Relaxed structures from a DFT study of Na on Si's site in HfSiO4 (I41/amd)

They can include metastable forms and reference structures, such as a clean host or a free molecule. Learned potentials proposed many of the starting structures, and made any amorphous part.

A periodic cell (Hf16NaO64Si15, charge -2, net moment 1 μB), relaxed in HSE06:
96
Lattice="6.5812 -6.5812 5.9708 6.5812 6.5812 5.9708 -6.5812 -6.5812 5.9708" pbc="T T T"
O -1.195 -1.613 2.653
O 1.197 -1.614 2.654
Si 0.001 -1.643 3.752
Hf 3.208 1.655 3.81
O 3.311 -0.441 4.149
O 3.272 -2.848 4.151
O 0.001 -2.878 4.79
O 0.001 -0.458 4.837
Hf 0 -4.945 5.243
Si 3.289 -1.641 5.23
O -4.479 -4.905 5.595
O 4.481 -4.906 5.595
O -2.074 -4.941 5.67
O 2.077 -4.941 5.669
O 4.543 1.643 5.686
O 2.109 1.647 5.798
O 2.078 -1.634 6.301
O 4.498 -1.64 6.296
O 6.584 -6.442 6.484
Si -3.315 -4.926 6.725
Si 3.317 -4.926 6.725
Hf 6.583 -1.785 6.676
Hf 0 -1.632 6.713
Si 3.351 1.643 6.783
Hf 6.583 4.746 6.76
O 6.582 -3.703 6.872
O 0.001 -6.133 7.125
O 0.001 -3.72 7.117
O 6.582 0.353 7.152
O 6.582 2.755 7.182
O -3.364 -6.158 7.774
O 3.366 -6.157 7.774
O -3.3 -3.713 7.789
O 3.302 -3.713 7.788
O 3.382 2.868 7.845
O 3.352 0.422 7.85
Na 6.58 -5.346 8.129
Hf -3.292 -8.21 8.212
Hf 3.294 -8.209 8.214
Si 0.001 -4.919 8.215
Hf 3.309 -1.667 8.218
Si 6.582 1.528 8.241
O -1.221 -8.151 8.573
O 1.223 -8.151 8.573
O -1.218 -1.718 8.6
O 1.22 -1.718 8.6
O 5.36 -1.682 8.636
O 7.804 -1.682 8.637
O -1.211 -4.92 9.282
O 1.212 -4.92 9.282
O 5.375 1.599 9.32
O 7.789 1.599 9.32
Si 0.001 -8.133 9.626
O 5.264 -4.887 9.553
O 7.899 -4.888 9.552
Si 0.001 -1.673 9.658
Si 6.582 -1.663 9.689
Hf 3.294 1.646 9.728
Hf 9.871 1.646 9.726
Hf 3.375 -4.926 9.782
O 3.312 -9.429 10.122
O 3.272 -7.022 10.12
O 3.261 -2.845 10.128
O 9.903 -2.845 10.128
O 3.259 -0.432 10.142
O 9.906 -0.433 10.142
O 0 -0.295 10.486
O 0.001 -9.364 10.63
O 0 -6.972 10.738
O 0.001 -2.822 10.803
O 6.583 -2.81 10.82
O 6.582 -0.427 10.758
Hf 0.001 -11.382 11.128
Hf 6.582 -4.905 11.12
Si 3.294 -8.222 11.2
Hf 0.001 -4.977 11.18
Si 3.269 -1.649 11.205
Si 9.895 -1.649 11.206
O 2.04 -4.939 11.657
O 4.475 -4.935 11.77
O 2.084 -8.221 12.266
O 4.506 -8.215 12.272
O 2.065 -1.714 12.282
O 11.099 -1.714 12.282
O 4.485 -1.634 12.273
O 8.68 -1.634 12.274
Hf 6.582 -1.635 12.649
Si 3.232 -4.938 12.755
O 6.583 -6.169 13.147
O 6.583 -3.679 13.097
O 3.231 -6.16 13.821
O 3.201 -3.713 13.816
Si 6.582 -4.904 14.148
Hf 3.274 -8.249 14.187
O 5.343 -4.846 15.195
O 7.821 -4.846 15.195

A periodic cell (Hf16NaO64Si15, charge -3), relaxed in HSE06 with forces of up to 0.11 eV/Å left:
96
Lattice="6.5812 -6.5812 5.9708 6.5812 6.5812 5.9708 -6.5812 -6.5812 5.9708" pbc="T T T"
O -1.221 -1.615 2.663
O 1.221 -1.614 2.664
Si 0 -1.632 3.717
Hf 3.229 1.644 3.826
O 3.293 -2.856 4.159
O 3.323 -0.444 4.152
O 0 -2.868 4.781
O -0.002 -0.472 4.845
Hf 0 -4.937 5.226
Si 3.294 -1.644 5.225
O -4.466 -4.939 5.606
O 4.467 -4.936 5.607
O -2.07 -4.936 5.668
O 2.07 -4.937 5.668
O 4.535 1.644 5.684
O 2.103 1.649 5.836
O 2.081 -1.644 6.29
O 4.493 -1.617 6.298
Hf 6.581 -1.706 6.622
Hf 6.581 4.999 6.625
Si -3.305 -4.937 6.733
Si 3.306 -4.937 6.733
Hf 0 -1.647 6.693
O 6.58 -6.277 6.803
O 6.586 -3.592 6.797
Si 3.356 1.645 6.796
O 0 -6.142 7.109
O 0 -3.732 7.109
O 6.582 0.432 7.151
O 6.582 2.859 7.152
O -3.321 -6.158 7.786
O 3.322 -6.158 7.787
O -3.324 -3.717 7.787
O 3.323 -3.716 7.787
O 3.373 0.42 7.853
O 3.375 2.869 7.855
Hf -3.309 -8.208 8.211
Hf 3.31 -8.208 8.21
Si 0 -4.937 8.207
Na 6.579 -4.928 8.21
Hf 3.31 -1.666 8.21
Si 6.582 1.645 8.213
O -1.224 -8.143 8.565
O 1.224 -8.144 8.567
O -1.224 -1.729 8.568
O 1.224 -1.729 8.567
O 5.361 -1.679 8.633
O 7.802 -1.677 8.633
O -1.214 -4.937 9.268
O 1.213 -4.937 9.269
O 5.377 1.644 9.311
O 7.786 1.644 9.312
Si 0 -8.161 9.624
O 5.238 -4.94 9.622
O 7.924 -4.949 9.62
Si 0 -1.711 9.626
Si 6.582 -1.661 9.687
Hf 3.291 1.644 9.728
Hf 9.873 1.644 9.729
Hf 3.352 -4.937 9.796
O 3.289 -9.437 10.13
O 3.261 -7.026 10.123
O 3.26 -2.848 10.123
O 9.9 -2.848 10.122
O 3.29 -0.436 10.129
O 9.875 -0.436 10.13
O -0.002 -9.415 10.582
O 0.001 -0.458 10.586
O 0 -6.983 10.737
O 0 -2.89 10.738
O 6.583 -2.824 10.812
O 6.581 -0.427 10.752
Hf 0 -11.518 11.218
Si 3.289 -8.225 11.196
Hf 0 -4.936 11.195
Hf 6.581 -4.939 11.173
Si 3.288 -1.649 11.196
Si 9.875 -1.649 11.196
O 2.047 -4.937 11.654
O 4.479 -4.937 11.808
O 2.089 -8.196 12.268
O 4.5 -8.226 12.263
O 2.089 -1.675 12.269
O 11.074 -1.677 12.268
O 4.501 -1.649 12.261
O 8.662 -1.648 12.261
Hf 6.582 -1.647 12.662
Si 3.225 -4.937 12.767
O 6.583 -6.178 13.14
O 6.581 -3.695 13.141
O 3.207 -6.161 13.825
O 3.207 -3.713 13.825
Hf 3.271 -8.247 14.182
Si 6.581 -4.937 14.181
O 5.339 -4.938 15.221
O 7.823 -4.936 15.222

A periodic cell (Hf16NaO64Si15, charge -1), relaxed in HSE06 with forces of up to 0.10 eV/Å left:
96
Lattice="6.5812 -6.5812 5.9708 6.5812 6.5812 5.9708 -6.5812 -6.5812 5.9708" pbc="T T T"
O -1.218 -1.616 2.671
O 1.221 -1.623 2.673
Si 0 -1.639 3.727
Hf 3.189 1.63 3.803
O 3.348 -2.866 4.2
O 3.312 -0.454 4.163
O -0.004 -2.869 4.799
O 0.001 -0.485 4.841
Hf -0.003 -4.936 5.266
Si 3.322 -1.637 5.255
O -4.507 -4.966 5.608
O 4.5 -4.985 5.605
O -2.09 -4.95 5.673
O 2.084 -4.948 5.674
O 4.544 1.641 5.698
O 2.102 1.616 5.769
O 6.528 -3.223 6
O 2.1 -1.663 6.314
O 4.524 -1.546 6.344
Si -3.327 -4.959 6.731
Si 3.324 -4.96 6.73
Hf -0.004 -1.668 6.673
Hf 6.582 5.064 6.706
Si 3.336 1.635 6.777
O 6.585 -6.146 6.884
Hf 6.58 -1.327 6.882
O -0.005 -6.186 7.143
O -0.003 -3.764 7.129
O 6.58 0.597 7.203
O 6.579 2.969 7.168
O -3.303 -6.17 7.796
O 3.298 -6.169 7.798
O -3.377 -3.719 7.77
O 3.381 -3.718 7.766
O 3.327 2.856 7.849
O 3.379 0.417 7.851
Na 6.579 -4.322 7.987
Hf -3.311 -8.217 8.235
Hf 3.316 -8.216 8.23
Si -0.002 -4.974 8.225
Hf 3.274 -1.668 8.225
Si 6.581 1.822 8.274
O 1.217 -8.215 8.647
O -1.221 -1.753 8.575
O 1.218 -1.752 8.576
O 5.4 -1.714 8.64
O 7.765 -1.701 8.644
O -1.215 -8.234 8.67
O -1.213 -4.971 9.292
O 1.209 -4.972 9.292
O 5.37 1.708 9.336
O 7.791 1.709 9.337
O 5.285 -4.941 9.484
O 7.873 -4.928 9.484
Si -0.002 -1.799 9.62
Si 0.01 -8.185 9.695
Hf 3.289 1.639 9.729
Hf 9.871 1.639 9.731
Hf 3.388 -4.952 9.774
Si 6.581 -1.661 9.764
O 3.257 -7.035 10.136
O 3.274 -2.854 10.129
O 9.89 -2.854 10.129
O 3.315 -0.452 10.133
O 9.852 -0.451 10.129
O 3.249 -9.447 10.159
O 0.166 -9.641 10.569
O -0.006 -0.576 10.638
O -0.001 -2.93 10.747
O 6.579 -2.837 10.842
O 6.577 -0.415 10.771
O -0.009 -7.088 10.859
Hf 0.002 -11.799 11.09
Hf 6.579 -4.976 11.065
Si 3.252 -8.225 11.221
Hf -0.002 -4.893 11.175
Si 3.297 -1.658 11.216
Si 9.868 -1.657 11.213
O 4.475 -4.952 11.739
O 2.033 -4.943 11.669
O 2.042 -8.156 12.306
O 4.471 -8.243 12.283
O 2.081 -1.652 12.276
O 4.505 -1.663 12.3
O 8.657 -1.66 12.291
O 11.081 -1.651 12.276
Si 3.241 -4.943 12.748
Hf 6.582 -1.692 12.708
O 6.568 -6.222 13.088
O 6.588 -3.725 13.157
O 3.206 -6.165 13.819
O 3.247 -3.725 13.825
Si 6.582 -5.003 14.131
Hf 3.305 -8.252 14.195
O 7.815 -5.082 15.191
O 5.356 -5.039 15.205

A periodic cell (Hf16NaO64Si15, charge +1, net moment 2 μB), relaxed in HSE06 with forces of up to 0.38 eV/Å left:
96
Lattice="6.5812 -6.5812 5.9708 6.5812 6.5812 5.9708 -6.5812 -6.5812 5.9708" pbc="T T T"
O -1.226 -1.631 2.658
O 1.181 -1.617 2.662
Si -0.025 -1.624 3.752
Hf 3.256 1.589 3.86
O 3.273 -2.89 4.152
O 3.278 -0.476 4.167
O -0.008 -2.856 4.812
O -0.093 -0.44 4.852
Hf 0.006 -4.934 5.239
Si 3.245 -1.679 5.235
O 4.444 -5.051 5.569
O -2.094 -4.959 5.652
O 2.053 -4.926 5.678
O 4.55 1.626 5.707
O -4.561 -4.919 5.754
O 2.151 1.646 5.84
O 2.042 -1.679 6.323
O 4.445 -1.577 6.308
Si 3.298 -4.952 6.711
Hf -0.033 -1.646 6.734
Hf 6.5 -1.545 6.679
Hf 6.557 4.861 6.746
Si -3.273 -4.97 6.754
O 6.164 -3.601 6.79
Si 3.394 1.641 6.834
O -0.032 -6.144 7.135
O 6.391 -6.083 7.123
O -0.048 -3.719 7.148
O 6.59 0.465 7.154
O 6.576 2.858 7.16
O -3.298 -6.174 7.824
O 3.289 -6.14 7.83
O 3.352 -3.755 7.82
O -3.275 -3.741 7.825
O 3.36 0.428 7.891
O 3.386 2.864 7.878
Na 7.741 -3.886 8.013
O 5.906 -5.405 8.098
Hf -3.304 -8.239 8.216
Hf 3.274 -8.236 8.23
Si -0.067 -4.936 8.21
Hf 3.269 -1.644 8.23
Si 6.588 1.656 8.246
O -1.227 -8.2 8.61
O 1.204 -8.172 8.614
O 7.755 -1.722 8.609
O 5.343 -1.618 8.627
O -1.218 -1.619 8.663
O 1.199 -1.65 8.656
O -1.226 -4.944 9.325
O 1.166 -4.923 9.286
O 5.387 1.643 9.327
O 7.814 1.645 9.292
O 7.855 -5.081 9.619
Si -0.013 -8.183 9.674
Hf 3.131 -4.946 9.686
Si 6.548 -1.661 9.707
Si -0.004 -1.625 9.739
Hf 9.875 1.628 9.672
Hf 3.301 1.641 9.762
O 3.259 -7.013 10.134
O 3.265 -2.872 10.116
O 9.858 -2.872 10.14
O 9.819 -0.451 10.094
O 3.262 -9.439 10.151
O 3.244 -0.441 10.16
O 0.007 -9.413 10.714
O 6.513 -2.906 10.742
O -0.017 -6.986 10.776
O -0.013 -2.856 10.799
O 6.596 -0.452 10.783
O 0.008 -0.432 10.847
Hf -0.055 -11.475 11.129
Si 3.253 -8.228 11.22
Hf -0.011 -4.917 11.207
Si 3.261 -1.666 11.212
Si 9.85 -1.652 11.199
Hf 6.761 -4.965 11.265
O 4.533 -4.943 11.433
O 2.089 -4.933 11.602
O 2.035 -8.247 12.294
O 4.469 -8.241 12.298
O 2.05 -1.669 12.295
O 4.484 -1.654 12.27
O 8.646 -1.66 12.284
O 11.067 -1.634 12.276
Si 3.375 -4.937 12.614
Hf 6.557 -1.646 12.681
O 6.613 -6.156 13.14
O 6.612 -3.708 13.13
O 3.35 -6.148 13.706
O 3.357 -3.737 13.713
Hf 3.311 -8.209 14.192
Si 6.615 -4.927 14.188
O 5.383 -4.939 15.242
O 7.814 -4.93 15.278

A periodic cell (Hf16NaO64Si15, charge +3), relaxed in DD-RSH-CAM with forces of up to 0.28 eV/Å left:
96
Lattice="6.5812 -6.5812 5.9708 6.5812 6.5812 5.9708 -6.5812 -6.5812 5.9708" pbc="T T T"
O -1.199 -1.62 2.577
O 1.17 -1.555 2.605
Hf 3.651 1.543 3.578
Si -0.031 -1.601 3.702
O 3.253 -2.892 4.119
O 3.407 -0.495 4.088
O 1.769 1.46 4.537
O -0.012 -2.831 4.752
O -0.114 -0.413 4.791
Hf -0.008 -4.924 5.187
Si 3.289 -1.679 5.186
O -4.585 -5.009 5.645
O 2.08 -4.967 5.61
O 4.483 -5.032 5.575
O -2.127 -4.932 5.621
O 4.46 1.586 5.571
O 1.947 1.943 5.858
O 2.067 -1.607 6.247
O 4.48 -1.687 6.277
Si -3.346 -4.98 6.662
Si 3.302 -4.969 6.671
Hf -0.014 -1.657 6.687
Hf 6.527 -1.591 6.7
Si 3.37 1.645 6.74
Hf 6.563 4.738 6.706
O 0.045 -6.14 7.089
O 6.371 -4.081 7.106
O 0.057 -3.724 7.085
O 6.553 0.41 7.103
O 6.558 2.773 7.103
O 3.29 -3.753 7.736
O -3.296 -6.165 7.77
O 3.325 -6.156 7.77
O -3.391 -3.806 7.794
O 3.282 0.422 7.754
O 3.348 2.837 7.793
O 6.074 -5.183 7.984
Si 0.152 -4.933 8.129
Hf -3.286 -8.295 8.181
Hf 3.274 -8.233 8.188
Hf 3.256 -1.673 8.184
Si 6.554 1.586 8.208
O 1.196 -8.255 8.613
O -1.202 -8.237 8.601
O 7.729 -1.707 8.594
O -1.21 -1.638 8.642
O 1.184 -1.607 8.63
O 5.35 -1.64 8.588
Na 7.702 -3.879 8.765
O 1.298 -4.954 9.243
O -1.02 -4.93 9.239
O 5.495 -4.786 9.178
O 5.352 1.613 9.267
O 7.76 1.605 9.261
Hf 3.292 -4.952 9.622
Si -0.008 -8.239 9.684
Si -0.006 -1.627 9.725
Si 6.521 -1.627 9.695
Hf 3.281 1.623 9.692
Hf 9.826 1.598 9.695
O 3.265 -9.454 10.106
O 3.299 -7.039 10.104
O 3.283 -2.873 10.08
O 9.878 -2.93 10.066
O 3.268 -0.457 10.101
O 9.834 -0.507 10.076
O 6.578 -2.882 10.724
O -0.023 -9.431 10.802
O -0.012 -7.029 10.755
O 0.005 -2.882 10.759
O 6.546 -0.442 10.765
O -0.015 -0.457 10.89
Hf -0.061 -11.492 11.052
Si 3.265 -8.249 11.182
Hf 0.069 -4.974 11.159
Si 3.271 -1.672 11.168
Si 9.861 -1.718 11.156
Hf 6.408 -4.945 11.322
O 4.415 -4.943 11.537
O 2.05 -4.964 11.594
O 4.479 -1.671 12.247
O 8.663 -1.691 12.247
O 11.077 -1.708 12.226
O 2.052 -8.263 12.262
O 4.465 -8.269 12.279
O 2.064 -1.688 12.253
Si 3.239 -4.959 12.664
Hf 6.575 -1.635 12.668
O 6.531 -6.138 13.094
O 6.444 -3.725 13.107
O 3.276 -6.163 13.729
O 3.26 -3.767 13.738
Hf 3.312 -8.21 14.16
Si 6.54 -4.931 14.163
O 5.345 -4.961 15.234
O 7.759 -4.916 15.211

A periodic cell (Hf16NaO64Si15, charge +2, net moment 1 μB), relaxed in DD-RSH-CAM with forces of up to 0.15 eV/Å left:
96
Lattice="6.5812 -6.5812 5.9708 6.5812 6.5812 5.9708 -6.5812 -6.5812 5.9708" pbc="T T T"
O -1.2 -1.626 2.602
O 1.171 -1.59 2.621
Si -0.025 -1.626 3.722
Hf 3.484 1.573 3.778
O 3.256 -2.892 4.14
O 3.352 -0.489 4.156
O -0.014 -2.859 4.768
O -0.086 -0.455 4.823
Hf -0.01 -4.941 5.215
Si 3.268 -1.69 5.221
O 4.44 -5.068 5.543
O -2.14 -4.973 5.6
O 2.057 -4.962 5.627
O 2.11 1.648 5.67
O 4.55 1.612 5.66
O -4.642 -4.953 5.832
O 2.059 -1.658 6.292
O 4.47 -1.671 6.299
Si -3.287 -4.991 6.722
Si 3.284 -4.972 6.68
Hf -0.013 -1.648 6.708
Hf 6.504 -1.548 6.704
Si 3.323 1.628 6.726
Hf 6.572 4.751 6.728
O 0.001 -6.15 7.112
O 6.082 -4.02 7.073
O -0.009 -3.729 7.117
O 6.594 0.427 7.117
O 6.597 2.795 7.121
O 3.266 -3.753 7.745
O -3.254 -6.174 7.818
O 3.308 -6.159 7.782
O -3.22 -3.779 7.811
O 3.306 0.424 7.798
O 3.33 2.832 7.797
O 6.03 -5.113 7.996
Na 7.845 -3.832 8.071
Hf -3.285 -8.257 8.205
Hf 3.268 -8.246 8.205
Si 0.05 -4.943 8.17
Hf 3.255 -1.669 8.211
Si 6.578 1.606 8.217
O -1.207 -8.258 8.621
O 1.197 -8.251 8.634
O 7.742 -1.729 8.591
O 5.356 -1.617 8.607
O -1.2 -1.602 8.668
O 1.191 -1.607 8.659
O 5.417 -4.795 9.193
O -1.113 -4.958 9.288
O 1.242 -4.947 9.255
O 5.368 1.623 9.266
O 7.779 1.614 9.272
O 7.972 -5.168 9.643
Hf 3.279 -4.954 9.648
Si -0.01 -8.24 9.697
Si 6.547 -1.654 9.7
Si 0.004 -1.609 9.748
Hf 3.3 1.621 9.678
Hf 9.84 1.608 9.678
O 3.274 -9.468 10.125
O 3.275 -7.051 10.122
O 3.278 -2.862 10.096
O 9.881 -2.895 10.11
O 9.828 -0.488 10.086
O 3.251 -0.443 10.134
O -0.038 -9.423 10.82
O -0.009 -7.027 10.771
O 0.007 -2.864 10.776
O 6.578 -2.865 10.761
O 6.575 -0.447 10.76
O -0.01 -0.438 10.911
Hf -0.079 -11.481 11.063
Si 3.259 -8.262 11.201
Hf 0.066 -4.955 11.155
Hf 6.578 -4.953 11.22
Si 3.271 -1.665 11.189
Si 9.864 -1.685 11.183
O 4.496 -4.942 11.54
O 2.095 -4.954 11.589
O 2.046 -8.304 12.284
O 4.468 -8.247 12.286
O 2.066 -1.679 12.275
O 4.483 -1.668 12.26
O 8.668 -1.666 12.271
O 11.084 -1.675 12.25
Si 3.309 -4.949 12.651
Hf 6.577 -1.655 12.67
O 6.583 -6.145 13.094
O 6.588 -3.738 13.086
O 3.302 -6.16 13.726
O 3.296 -3.754 13.736
Hf 3.342 -8.215 14.184
Si 6.598 -4.937 14.152
O 5.377 -4.936 15.213
O 7.78 -4.929 15.26

A periodic cell (Hf16NaO64Si15, charge +1), relaxed in DD-RSH-CAM with forces of up to 0.25 eV/Å left:
96
Lattice="6.5812 -6.5812 5.9708 6.5812 6.5812 5.9708 -6.5812 -6.5812 5.9708" pbc="T T T"
O 1.19 -1.675 2.718
O -1.22 -1.638 2.667
Si -0.036 -1.64 3.773
Hf 3.379 1.567 3.759
O 3.269 -0.468 4.147
O 3.277 -2.874 4.152
O -0.033 -2.868 4.825
O -0.125 -0.481 4.913
Hf 0.001 -4.935 5.213
Si 3.226 -1.667 5.223
O 4.454 -5.027 5.621
O -2.083 -4.943 5.647
O 2.103 1.631 5.634
O -4.502 -4.892 5.691
O 2.068 -4.94 5.681
O 4.492 1.633 5.653
O 2.026 -1.668 6.305
O 4.417 -1.582 6.29
Hf 6.486 -1.632 6.597
Si -3.273 -4.962 6.723
Si 3.299 -4.944 6.729
Si 3.294 1.643 6.737
O 6.282 -3.564 6.843
Hf -0.039 -1.662 6.763
Hf 6.575 4.924 6.768
O -0.027 -6.124 7.123
O 6.568 0.474 7.122
O -0.04 -3.719 7.156
O 6.575 2.862 7.159
O 6.832 -6.128 7.317
O -3.269 -6.156 7.809
O 3.325 -6.12 7.848
O -3.313 -3.773 7.838
O 3.306 -3.751 7.828
O 3.261 0.449 7.81
O 3.288 2.854 7.79
Hf -3.313 -8.256 8.203
Hf 3.283 -8.235 8.206
Si -0.049 -4.931 8.197
Na 7.718 -3.793 8.179
Hf 3.266 -1.629 8.216
Si 6.577 1.644 8.224
O -1.223 -8.157 8.565
O 1.2 -8.117 8.564
O 6.482 -5.719 8.574
O 7.758 -1.675 8.621
O 5.32 -1.606 8.634
O -1.221 -1.603 8.683
O 1.178 -1.611 8.671
O -1.224 -4.931 9.299
O 1.146 -4.921 9.289
O 5.373 1.637 9.297
O 7.789 1.629 9.29
O 7.59 -5.377 9.435
Si -0.011 -8.129 9.621
Hf 3.095 -4.936 9.686
Si 6.533 -1.667 9.683
Hf 3.274 1.649 9.725
Hf 9.873 1.628 9.708
Si -0.012 -1.581 9.771
O 3.277 -9.418 10.111
O 3.267 -7.006 10.141
O 3.252 -2.865 10.117
O 9.835 -2.894 10.12
O 9.841 -0.469 10.097
O 3.249 -0.441 10.14
O 0.013 -9.36 10.613
O -0.034 -6.952 10.728
O 6.541 -2.962 10.672
O -0.014 -2.829 10.805
O 6.575 -0.487 10.787
O -0.004 -0.408 10.898
Si 3.262 -8.23 11.205
Hf -0.019 -4.902 11.247
Si 3.265 -1.658 11.197
Si 9.855 -1.672 11.185
Hf -0.045 -11.361 11.276
Hf 6.63 -4.997 11.363
O 4.501 -4.94 11.479
O 2.083 -4.925 11.607
O 4.489 -1.67 12.24
O 4.456 -8.259 12.305
O 2.056 -8.243 12.274
O 2.081 -1.671 12.301
O 8.649 -1.663 12.251
O 11.056 -1.643 12.274
Si 3.333 -4.933 12.64
Hf 6.564 -1.625 12.663
O 6.594 -3.721 13.129
O 6.579 -6.119 13.172
O 3.333 -6.136 13.719
O 3.338 -3.742 13.726
Hf 3.296 -8.185 14.18
Si 6.586 -4.901 14.248
O 5.363 -4.905 15.28
O 7.798 -4.902 15.288

A periodic cell (Hf16NaO64Si15, net moment 1 μB), relaxed in DD-RSH-CAM with forces of up to 0.24 eV/Å left:
96
Lattice="6.5812 -6.5812 5.9708 6.5812 6.5812 5.9708 -6.5812 -6.5812 5.9708" pbc="T T T"
O -1.225 -1.708 2.664
O 1.178 -1.615 2.67
Si -0.029 -1.625 3.748
Hf 3.265 1.592 3.878
O 3.262 -2.876 4.143
O 3.298 -0.479 4.169
O 0.002 -2.849 4.813
O -0.103 -0.457 4.868
Hf -0.001 -4.926 5.229
Si 3.24 -1.676 5.229
O 4.428 -4.999 5.587
O -4.54 -4.935 5.724
O -2.107 -4.928 5.671
O 2.049 -4.926 5.682
O 4.543 1.634 5.714
O 2.157 1.663 5.882
O 2.043 -1.662 6.312
O 4.429 -1.602 6.298
Hf 6.506 -1.65 6.59
Si 3.286 -4.94 6.718
Hf -0.029 -1.641 6.744
Hf 6.561 4.868 6.719
Si -3.3 -4.956 6.758
O 6.288 -3.568 6.784
Si 3.401 1.646 6.848
O 6.405 -6.16 7.121
O -0.039 -6.117 7.119
O 6.58 0.45 7.141
O -0.044 -3.712 7.15
O 6.588 2.836 7.159
O -3.297 -6.164 7.814
O 3.293 -6.127 7.824
O 3.318 -3.753 7.824
O -3.357 -3.743 7.83
O 3.372 0.437 7.894
O 3.395 2.859 7.888
Hf -3.311 -8.226 8.206
Hf 3.288 -8.234 8.218
Si -0.066 -4.925 8.204
Na 7.613 -3.937 8.168
Hf 3.28 -1.637 8.23
Si 6.589 1.626 8.233
O 5.943 -5.753 8.256
O -1.221 -8.151 8.559
O 1.206 -8.105 8.561
O 7.76 -1.728 8.617
O 5.33 -1.631 8.643
O -1.217 -1.622 8.66
O 1.19 -1.638 8.656
O -1.223 -4.926 9.308
O 1.162 -4.924 9.275
O 5.399 1.635 9.329
O 7.809 1.63 9.286
Si -0.007 -8.129 9.61
O 7.888 -5.13 9.696
Hf 3.12 -4.939 9.688
Si 6.546 -1.666 9.689
Si -0.008 -1.606 9.741
Hf 9.881 1.634 9.677
Hf 3.286 1.645 9.773
O 3.252 -9.42 10.148
O 3.283 -7.012 10.125
O 3.25 -2.866 10.118
O 9.869 -2.863 10.14
O 9.833 -0.452 10.098
O 3.251 -0.447 10.16
O 0.025 -9.368 10.582
O -0.024 -6.961 10.727
O 6.53 -2.909 10.729
O -0.008 -2.85 10.788
O 6.59 -0.466 10.774
O -0.003 -0.431 10.844
Hf -0.063 -11.376 11.216
Si 3.266 -8.217 11.211
Hf -0.012 -4.925 11.223
Si 3.26 -1.665 11.205
Si 9.857 -1.65 11.192
Hf 6.77 -4.973 11.302
O 4.523 -4.936 11.45
O 2.099 -4.936 11.599
O 4.481 -1.66 12.248
O 4.468 -8.252 12.295
O 2.061 -8.204 12.274
O 2.067 -1.674 12.294
O 8.655 -1.659 12.261
O 11.057 -1.645 12.275
Si 3.369 -4.934 12.619
Hf 6.563 -1.632 12.657
O 6.607 -3.702 13.141
O 6.603 -6.131 13.159
O 3.353 -6.136 13.708
O 3.346 -3.738 13.709
Hf 3.291 -8.213 14.184
Si 6.61 -4.907 14.218
O 5.38 -4.91 15.256
O 7.819 -4.913 15.274

A periodic cell (Hf16NaO64Si15, charge -1), relaxed in DD-RSH-CAM with forces of up to 0.15 eV/Å left:
96
Lattice="6.5812 -6.5812 5.9708 6.5812 6.5812 5.9708 -6.5812 -6.5812 5.9708" pbc="T T T"
O -1.22 -1.585 2.68
O 1.206 -1.623 2.651
Si 0.007 -1.625 3.723
Hf 3.156 1.643 3.762
O 3.301 -2.85 4.148
O 3.289 -0.446 4.158
O 0.001 -2.86 4.778
O 0.052 -0.482 4.857
Hf -0.006 -4.938 5.219
Si 3.302 -1.648 5.221
O -4.457 -4.998 5.579
O 4.487 -4.924 5.622
O -2.082 -4.944 5.66
O 2.078 -4.935 5.66
O 4.529 1.646 5.683
O 2.14 1.631 5.778
O 2.111 -1.679 6.307
O 4.508 -1.617 6.293
Si -3.317 -4.949 6.716
Si 3.301 -4.948 6.709
O 6.798 -3.519 6.671
Hf 0.001 -1.665 6.676
Hf 6.589 -1.492 6.676
Hf 6.58 5.049 6.672
Si 3.364 1.641 6.784
O 6.565 -6.185 6.87
O -0.037 -6.156 7.115
O -0.035 -3.752 7.104
O 6.577 2.891 7.138
O 6.584 0.501 7.163
O -3.322 -6.148 7.788
O 3.29 -6.141 7.796
O 3.369 -3.758 7.807
O -3.358 -3.721 7.756
O 3.37 0.424 7.837
O 3.346 2.851 7.843
Hf -3.313 -8.211 8.206
Hf 3.297 -8.226 8.216
Si -0.09 -4.95 8.185
Na 6.234 -4.655 8.2
Hf 3.3 -1.659 8.206
Si 6.591 1.718 8.224
O -1.216 -8.201 8.608
O 1.197 -8.199 8.607
O -1.212 -1.711 8.566
O 1.215 -1.739 8.572
O 5.397 -1.734 8.606
O 7.782 -1.646 8.616
O 1.129 -4.942 9.245
O -1.262 -4.934 9.27
O 5.391 1.67 9.304
O 7.794 1.672 9.297
O 7.808 -4.915 9.526
Si -0.002 -1.727 9.623
Si -0.01 -8.209 9.677
Hf 3.117 -4.949 9.726
Si 6.588 -1.663 9.701
Hf 3.305 1.638 9.733
Hf 9.882 1.651 9.705
O 5.143 -5.122 9.774
O 3.276 -9.429 10.135
O 3.205 -7.025 10.111
O 3.254 -2.871 10.12
O 9.87 -2.842 10.116
O 3.319 -0.474 10.103
O 9.872 -0.439 10.119
O 0.009 -0.5 10.622
O -0.032 -9.444 10.692
O -0.008 -2.889 10.73
O 6.572 -0.437 10.749
O -0.007 -6.996 10.761
O 6.571 -2.841 10.798
Hf 0.024 -11.643 11.153
Si 3.274 -8.213 11.19
Hf 6.698 -4.96 11.231
Hf -0.054 -4.893 11.191
Si 3.289 -1.664 11.19
Si 9.865 -1.645 11.191
O 2.062 -4.938 11.616
O 4.522 -4.911 11.726
O 4.488 -8.213 12.246
O 2.086 -8.143 12.268
O 2.086 -1.653 12.252
O 4.489 -1.664 12.264
O 11.063 -1.655 12.265
O 8.661 -1.645 12.266
Si 3.265 -4.932 12.711
Hf 6.57 -1.662 12.678
O 6.62 -6.177 13.128
O 6.618 -3.729 13.135
O 3.251 -6.139 13.781
O 3.248 -3.726 13.779
Hf 3.281 -8.239 14.166
Si 6.598 -4.957 14.177
O 5.37 -4.969 15.219
O 7.815 -4.972 15.23
